Calculations on a 2D sheet of SnGeSe$_2$ [Pmc2$_1$, #26] (thickness of 2 layers) with SCAN (remark: doubtful) yield an electron affinity (EA) of 4.00 eV.
Calculations on the ZnTe (10-10) surface [P6$_3$mc, #186] (film thickness 5.0 Å) with PBEsol yield an electron affinity (EA) of 4.04 eV. Experimentally, ZnTe (F-43m) has an electron affinity of 3.53 eV.
Calculations on a 2D sheet of Sn$_3$PtSe$_8$ [C2/m, #12] (thickness of 2 layers) with LAK yield an electron affinity (EA) of 4.81 eV.
Calculations on the AlN (110) surface [F-43m, #216] (film thickness 9.3 Å) with WC yield an electron affinity (EA) of 3.13 eV. When AlN (P63mc) is measured, the electron affinity is 1.9 eV.
Calculations on the (100) surface of matlockite-type BaFCl [P4/nmm] (10.9 Å film) with PBEsol yield an electron affinity (EA) of 1.09 eV.
Calculations on the NaLiAl$_2$Se$_4$ (100) surface [C222$_1$, #20] (film thickness 9.1 Å) with PBEsol+D3 yield an electron affinity (EA) of 3.50 eV.
Calculations on the InGa$_2$N$_3$ (100) surface [Cmc2$_1$, #36] (film thickness 14.9 Å) with HSE06@PBE yield an electron affinity (EA) of 4.58 eV.
With WC, we obtain for the (010) surface of In2GaAs2Sb [Imm2] (19.3 Å film) an electron affinity (EA) of 4.26 eV.
Calculations on the KCu$_3$S$_2$ (100) surface [C2/m, #12] (film thickness 13.2 Å) with PBE+D3 yield an electron affinity (EA) of 3.10 eV.
Calculations on the rock salt NaBr (110) surface [Fm-3m, #225] (film thickness 8.4 Å) with PBEsol yield an electron affinity (EA) of 2.34 eV. Experiment gives NaBr (Fm-3m) an electron affinity of 0.4 eV (experimental parameter quoted from the review by Poole et al.).
With HSEsol, we obtain for N substituting for S in a sheet of Pt3SSe5 (1 in 4) (remark: doubtful) an electron affinity (EA) of 4.47 eV.
Calculations on the BaSrZn$_2$O$_2$S$_2$ (010) surface [Amm2, #38] (film thickness 5.8 Å) with HSEsol yield an electron affinity (EA) of 2.31 eV.